Formula & Symmetry & System & Functional & Remark & Result & measured \\
\hline
BaYGe$_{2}$ & P2$_{1}$/c, No. 14 & - & r²SCAN & - & volume 28.4 Å³ per atom & - \\
Sc2WN4 & Imma & - & r²SCAN & - & theoretical VBM–CBM gap 1.59 eV & - \\
TiO(CO3) & Imma & - & r2SCAN+rVV10 & - & ΔE$_{f}$ -2.33 eV per atom & - \\
Ca$_{3}$HfAu$_{4}$InBi$_{3}$ & P$\bar{4}$3m, No. 215 & - & r²SCAN & - & calculated density 9.71 g/cm³; cohesive energy 3.56 eV per atom; density of states at the Fermi level 0.204 per eV per atom & - \\
MnAu6Zn & Cmce & - & r²SCAN & - & calculated density 16.08 g/cm³; energy above the convex hull of competing phases 9 meV atom⁻¹; cohesive energy 3.34 eV per atom; density of states at the Fermi level 0.30 per eV per atom & - \\
IrMo$_{3}$Te$_{5}$ & Pmc2$_{1}$, No. 26 & - & r2SCAN+rVV10 & - & magnetization M 0.00 μ_B/atom & - \\
Nb$_{3}$Mn$_{3}$Si$_{2}$B & P$\bar{6}$2m, No. 189 & - & r²SCAN & - & calculated density 7.05 g/cm³; energy above the convex hull of competing phases 50 meV atom⁻¹; cohesive energy 5.49 eV per atom; density of states at the Fermi level 0.60 per eV per atom & - \\
CuZrO$_{3}$ & P2$_{1}$, No. 4 & - & r²SCAN & - & calculated density 6.01 g/cm³; energy above the convex hull of competing phases 66 meV atom⁻¹; cohesive energy 6.11 eV per atom & - \\
NbVS$_{3}$ & P$\bar{3}$c1, No. 165 & - & r2SCAN+rVV10 & - & ΔE$_{f}$ -1.36 eV per atom & - \\
Sb$_{2}$O$_{3}$ & Fd$\bar{3}$m, No. 227 & - & r2SCAN+rVV10 & - & compression modulus 25 GPa & bulk modulus = 20 GPa (powder, X-ray diffraction in a diamond anvil cell) \\
Cu$_{2}$GeTe$_{3}$ & Imm2, No. 44 & - & r2SCAN+rVV10 & - & volume 26.4 Å³ per atom & - \\
GaSi$_{5}$ & P$\bar{3}$m1, No. 164 & - & r²SCAN & - & theoretical VBM–CBM gap 0.00 eV & - \\
Ni$_{3}$SiO$_{5}$ & P2$_{1}$/m, No. 11 & - & r2SCAN+U & - & maximum local magnetic moment 1.72 μ_B; saturation magnetization 0.13 T; magnetic energy difference ΔE = E$_{other}$ − E$_{FM}$ (lowest-energy other order) -41 meV per magnetic atom & - \\
Li2Pt5Al & Immm & - & r²SCAN & - & calculated density 14.95 g/cm³; energy above the convex hull of competing phases 39 meV atom⁻¹; cohesive energy 5.10 eV per atom; density of states at the Fermi level 0.44 per eV per atom & - \\
Ni2CoS6 & P21/c & - & r²SCAN & - & theoretical VBM–CBM gap 0.08 eV & - \\
LaI2 & I4/mmm & - & r²SCAN & - & calculated density 5.68 g/cm³; energy above the convex hull of competing phases 33 meV atom⁻¹; cohesive energy 3.78 eV per atom; density of states at the Fermi level 0.38 per eV per atom & - \\
CoSe$_{2}$ & Pbca, No. 61 & - & r²SCAN & - & magnetization M 0.33 μ_B/atom & - \\
MnFe2S4 & I-42m & - & r²SCAN & - & calculated density 3.33 g/cm³; cohesive energy 4.14 eV per atom & - \\
Ni$_{3}$NbO$_{6}$ & P2$_{1}$/c, No. 14 & - & r2SCAN+U & - & theoretical VBM–CBM gap 1.14 eV & - \\
Co$_{3}$Ge & Immm, No. 71 & - & r²SCAN & - & shear modulus of elasticity 74 GPa; Young's modulus E 195 GPa & - \\
W$_{7}$Ge$_{3}$ & P4/nmm, No. 129 & - & r²SCAN & - & calculated density 16.14 g/cm³; energy above the convex hull of competing phases 66 meV atom⁻¹; density of states at the Fermi level 0.19 per eV per atom & - \\
V$_{3}$CrGa$_{2}$N$_{2}$(10$\bar{1}$2) & P3m1, No. 156 & - & r²SCAN & - & surface energy γ 1.79 J m⁻² & - \\
NbMn4Ga2C3 & R-3m & - & r²SCAN & - & ΔE$_{f}$ -0.22 eV per atom & - \\
Nb$_{4}$Tc$_{2}$O$_{15}$ & C2/c, No. 15 & double counting: following, bands: pbesol, kelvin: 600 & PBEsol+DMFT at 600 K & - & magnetic-ion share of the DMFT DOS at the gap edge where that share is smaller (0 if gapless or if a wide band sets the gap) 0.00 % & - \\
Hf$_{2}$PNS & P2$_{1}$/m, No. 11 & - & r2SCAN+rVV10 & - & volume 17.4 Å³ per atom & - \\
La$_{2}$PtBiSb & P3m1, No. 156 & - & r2SCAN+D4 & - & ΔE$_{f}$ -1.27 eV per atom & - \\
CaMgRe$_{2}$O$_{6}$(100) & Pmc2$_{1}$, No. 26 & - & r²SCAN & may be polar & surface energy γ 1.38 J m⁻² & - \\
Li$_{2}$Ca$_{2}$NdYF$_{12}$ & P3, No. 143 & - & an optimally tuned hybrid (PBE-based) & - & tuned short-range Hartree–Fock exchange fraction 43.9 %; position variance ⟨r²⟩ − ⟨r⟩² of the tuning Wannier function 0.62 Å² & - \\
Nd$_{2}$Mn$_{2}$AlGeSi$_{2}$ & Amm2, No. 38 & - & r²SCAN & - & volume 19.5 Å³ per atom & - \\
ordered K$_{0.5}$Na$_{0.5}$Ba$_{0.5}$Sr$_{0.5}$Ir$_{3}$Ge$_{3}$(001) & Pmm2, No. 25 & - & r²SCAN & - & surface energy γ 0.15 J m⁻² & - \\
Be$_{4}$MnO$_{5}$ & Cmc2$_{1}$, No. 36 & - & r2SCAN+U & - & volume 7.8 Å³ per atom & - \\
Mo2SiO5 & P-62m & - & r²SCAN & - & magnetization M 0.00 μ_B/atom & - \\